[GGA-PBE] Ti3Be3Al (#63): average volume per atom = 13.4 A^3/atom
[r²SCAN] MnRhAs (#189): average volume per atom = 15.0 A^3/atom; vs expt.: volume 15.02 Å³/atom (diffraction)
[GGA-PBEsol] cubic strontium chromite: average volume per atom = 10.8 A^3/atom
[GGA-PBE] W9P (#129): average volume per atom = 15.8 A^3/atom
[GGA-PBE] CePt3Be6 (#176): average volume per atom = 12.7 A^3/atom
[r2SCAN+rVV10] Rh3TeBr7 (P3m1): average volume per atom = 25.8 A^3/atom
[r2SCAN+U] aluminium vanadate (AlVO4) (#74), spin-paired calculation: average volume per atom = 9.5 A^3/atom
[GGA-PBE] PdSbSe (P213): average volume per atom = 22.1 A^3/atom; vs expt.: volume 21.02 Å³/atom (diffraction)
[r²SCAN] 2H-copper indium oxide (#194): average volume per atom = 13.7 A^3/atom; vs expt.: CuInO2 (R-3m): volume 13.60 Å³/atom (diffraction)
[r2SCAN+U] CoFe2RuO6 (#146): average volume per atom = 10.3 A^3/atom
[r²SCAN] LiAuTe (P63mc), no spin: average volume per atom = 22.4 A^3/atom
[r2SCAN+rVV10] Cs10Fe2O3Se5 (#164): average volume per atom = 38.0 A^3/atom